DFT results

When aluminum chloride (AlCl3) (C2/m) is calculated with LAK, the atomic volume is 22.4 Å^3/atom. In the lab, it shows a volume of 22.09 Å³/atom (diffraction).
We ran HSE on karrooite (magnesium dititanate) and found that its calculated VBM–CBM gap is 4.54 eV. In the lab, MgTi2O5 (Cmcm) shows a band gap of 3.6 eV (298 K).
We ran HSE06+D3 on fluorite zirconia (remark: without LO-TO splitting) and found that its highest phonon wavenumber at q = 0 (without LO–TO splitting) is 597 1/cm. When ZrO2 (monoclinic, P21/c) is measured, the highest zone-centre phonon is 753 cm⁻¹ (powder, Raman spectroscopy).
When nickel chromite (NiCr2O4) (Fd-3m) is calculated with GGA-PBE, the net magnetic moment μ is 0.57 μB/atom. In the lab, NiCr2O4 (Fd-3m) shows a saturation moment per atom of 0.0471 μB (spinel).
When thortveitite-type manganese pyrophosphate (C2/m) is calculated with r2SCAN0, the atomic volume is 11.3 Å^3/atom. Measurements on it find a volume of 11.45 Å³/atom (diffraction).
We ran PBE+D3 on lanthanum oxysulfate (La2O2(SO4)) (C2/c) and found that its E_form is -2.79 eV/atom.
We ran GGA-PBE on scheelite-type BaWO4 (I41/a) and found that its calculated VBM–CBM gap is 4.72 eV.
We ran r²SCAN on Ba3MgNb2O9 (P-3m1) and found that its cohesive energy (E_c) is 6.30 eV/atom.
When antifluorite Mg2Sn (Fm-3m) is calculated with HSE06+D3, the calculated smallest direct gap is 2.34 eV. In experiments on it, the smallest direct gap is 1.2 eV.
We ran G0W0 from PBE on rock salt barium telluride (on the r2SCAN+rVV10 structure) and found that its calculated VBM–CBM gap is 2.85 eV.
We ran optB86b-vdW on alpha′-gallium(III) sulfide (Cc) and found that its E_form is -0.70 eV/atom. In experiments on it, the formation enthalpy is -516 kJ/mol (298 K, thermochemical tables).
We ran r2SCAN0 on tetragonal cadmium diphosphide and found that its high-frequency relative permittivity is 7.71. When CdP2 (tetragonal) is measured, the electronic permittivity is 7.7 (single crystal, along c, 300 K, infrared reflectivity oscillator fit).
When Co3 Nb1 (P63mc) is calculated with optB88-vdW, the Nb spin moment is 0.21 Bohr magnetons and the Co spin moment is 1.36 Bohr magnetons.
We ran G0W0 from PBE on strontium bismuth niobate (SrBi2Nb2O9) (Cmc21) (on the r2SCAN structure) and found that its calculated smallest direct gap is 3.93 eV. In experiments on it, the band gap is 3.43 eV (orthorhombic).
We ran r2SCANh on BGO (bismuth germanate) and found that its B_0 is 58 GPa.
We ran r2SCAN+D4 on zircon-type LuVO4 (I41/amd) (remark: without LO-TO splitting) and found that its highest phonon wavenumber at q = 0 (without LO–TO splitting) is 928 1/cm. Experiment gives LuVO4 (I41/amd) a highest zone-centre phonon of 899 cm⁻¹ (Raman).